Simulation summary

* CuZn$_{2}$AlS$_{4}$ (I$\bar{4}$2m), (110) surface, slab: large: the study of adsorption in HSE06+D4 (starting from r2SCAN's structures) E$_{ads}$ of CO (HSE06+D4) -0.85 eV
* rock-salt MnTe: HSE06 calculated energy band gap 0.93 eV [measured: MnTe (P63/mmc): band gap = 1.27 eV]
* Cu$_{27}$Pb$_{2}$Sn$_{24}$Sb$_{4}$ (C2/m): r²SCAN V/N 19.5 Å^3/atom
* YHfN$_{2}$ (I4$_{1}$/amd): r²SCAN E$_{form}$ -1.91 eV/atom
* IrPSe (P2$_{1}$3): r2SCAN+rVV10 surface energy weighted by Wulff facet area fractions 1.91 J/m^2, Wulff area fraction of the main facet family 49 %, flatness of the minimum-surface-energy crystal shape 1, Wulff shape elongation 1, energy of formation for a particle 5 nanometres in size -0.495 eV/atom
* Zr$_{5}$Pd$_{6}$Sn$_{6}$Sb$_{3}$ (P222$_{1}$): PBEsol V/N 21.8 Å^3/atom
* CoTaTe$_{2}$ (P2$_{1}$/c): r2SCAN+rVV10 largest site-resolved magnetic moment 1.05 μB, saturation magnetic polarisation J$_{s}$ 0.00 T, abs((N_↑ − N_↓)/(N_↑ + N_↓)) at E$_{F}$ 0.00 %, magnetic energy difference ΔE = E$_{other}$ − E$_{FM}$ (lowest-energy other order) -21 meV per magnetic atom
* Na$_{2}$CdSe$_{2}$ (Ibam): r2SCAN+rVV10 magnetic moment 0.00 μB per atom
* cubic BAs: r²SCAN E$_{form}$ -0.10 eV/atom
* GdCuAuGe24Si32P5 (P1): r²SCAN calculated density 3.96 g cm⁻³, E$_{hull}$ (compound itself excluded from the hull) 105 meV atom⁻¹, atomization energy per atom 4.22 eV/atom
* SnGe$_{2}$S$_{3}$ (Pmn2$_{1}$): r2SCAN+rVV10 magnetic moment 0.00 μB per atom
* Bi$_{2}$Se$_{3}$ (Cmcm): r2SCAN+rVV10 surface energy weighted by Wulff facet area fractions 0.29 J/m^2, Wulff area fraction of the main facet family 52 %, flatness of the minimum-surface-energy crystal shape 2.05, Wulff shape elongation 1.58, sphericity of the Wulff shape 0.75, energy of formation for a particle 5 nanometres in size -0.322 eV/atom
* Ir$_{4}$Zn$_{4}$B (I4/mmm), no spin: r²SCAN calculated density 14.31 g cm⁻³, atomization energy per atom 4.67 eV/atom, total density of states (TDOS) at E$_{F}$ 0.366 per eV per atom
* KEuCo$_{4}$P$_{4}$ (Cmmm), (010) surface: RPBE non-dissociative N$_{2}$ adsorption energy with the RPBE functional -0.38 eV
* CaLaAlTiO$_{6}$ (Pc), (012) surface: r²SCAN surface energy σ 1.47 J/m^2
* MoO$_{3}$ (R$\bar{3}$): r2SCAN+U V/N 13.5 Å^3/atom [measured: MoO3 (Pnma): volume = 12.69 Å³/atom (diffraction)]
* Ca11ZnC24 (Pm): r2SCANh magnetic moment 0.00 μB per atom
* Rb$_{3}$Ba$_{5}$TiNb$_{3}$O$_{15}$(O$_{2}$) (P1): r²SCAN E$_{ST}$(h⁺) 1.34 eV, position of the hole polaron level relative to the valence band edge 2.71 eV
* TiNbGaGe$_{3}$ (C2), (100) surface: r²SCAN surface energy σ 1.52 J/m^2
* hexagonal Mg$_{3}$BN$_{3}$: r2SCAN+rVV10 calculated energy band gap 1.77 eV
* Ta3VSb12O32 (P1): HSEsol calculated energy band gap 2.55 eV
* Sc$_{2}$OsSi$_{2}$ (C2/m): r²SCAN E$_{form}$ -0.88 eV/atom
* ZnMo$_{2}$O$_{4}$ (P2): r2SCAN+U calculated density 6.17 g cm⁻³, E$_{hull}$ (compound itself excluded from the hull) 192 meV atom⁻¹
* Cr3Nb9S16 (P-3m1), (0001) surface: r²SCAN E$_{vac}$ − E$_{F}$ 3.92 eV
* CsSc$_{3}$Th$_{2}$S$_{6}$ (P$\bar{3}$m1): r²SCAN magnetic moment 0.00 μB per atom
* Sr5Sn2P6 (Pbam), (010) surface: r²SCAN surface energy σ 0.72 J/m^2
* Be2C (Fm-3m), (111) surface: r²SCAN surface energy σ 1.52 J/m^2
* Li$_{2}$CrThN$_{4}$ (I$\bar{4}$2m), no spin: r²SCAN calculated density 6.48 g cm⁻³, atomization energy per atom 4.99 eV/atom
* Cs$_{8}$(SH)$_{4}$(SeH)$_{3}$F (Pm): derived from HSE06, and from the study of self-trapping (r2SCAN+rVV10, with the carrier's self-interaction removed), with any spin-orbit correction calculated bandgap with any SOC correction, minus the depth of the hole polaron level 2.65 eV
* Ta2CSe (R-3m): r²SCAN calculated density 11.67 g cm⁻³, E$_{hull}$ (compound itself excluded from the hull) 61 meV atom⁻¹, atomization energy per atom 7.28 eV/atom, total density of states (TDOS) at E$_{F}$ 0.23 per eV per atom
* CaMn(BO$_{3}$)$_{2}$ (R$\bar{3}$): r²SCAN B$_{0}$ 139 GPa
* CdBeTe$_{2}$ (Cc): HSE06 with spin-orbit coupling where it matters, at 300 K HSE06 density-of-states hole mass m$_{dh}$ 0.47 m_0